DFT results

Compound & Symmetry & Case & Theory & Directionally averaged lattice contribution to the thermal conductivity at 300 K (MLFF + BTE) [W/m-K] & MLIP-BTE lattice thermal conductivity κL in the best-conducting direction at 300 K [W/m-K] & Lattice thermal conductivity along the least conductive direction at 300 K (BTE, machine-learned potential) [W/m-K] & Ratio of κL along the most conductive direction to that along the least conductive at 300 K (Boltzmann transport, ML interatomic potential) & Mean phonon thermal conductivity κph at 300 K for isotopically pure material (Boltzmann transport, machine-learned force field) [W/m-K] & Average phonon linewidth-to-frequency ratio at 300 K from the Boltzmann transport equation with a machine-learned interatomic potential [%] & expt. \\
\hline
copper diphosphide & No. 14 & temperature: 300 & Boltzmann equation in PET-MAD, on a structure that the potential relaxed and DFT didn't & 2.44 & 2.86 & 2.13 & 1.34 & 2.45 & 3.50 & thermal conductivity 3.57 W/(m K) (single crystal, along a, 300 K, less the electrons' part, steady-state comparative method) \\
CaGa2GeN4 & No. 31 & temperature: 300 & Boltzmann equation in PET-MAD, on a structure that the potential relaxed and DFT didn't & 26.10 & 31.17 & 19.83 & 1.57 & 26.98 & 0.71 & - \\
trimagnesium diarsenide & No. 142 & temperature: 300 & Boltzmann equation in PET-MAD, on a structure that the potential relaxed and DFT didn't & 3.02 & 3.19 & 2.66 & 1.20 & 3.02 & 1.59 & - \\
Ca2LaSbO6 & No. 4 & temperature: 300 & Boltzmann equation in PET-MAD, on a structure that the potential relaxed and DFT didn't & 2.24 & 2.33 & 2.19 & 1.06 & 2.25 & 3.03 & - \\